Calculated properties

orthorhombic SrPbO3 [Imma] by BLYP -> calculated E_gap 0.48 eV; vs experiment: SrPbO3 (Pnma): band gap = 1.76 eV (optical)
rhombohedral Ag3Mn3VSe8 [R-3m] by PET-OMat-S (machine-learned potential) -> E_form -0.36 eV per atom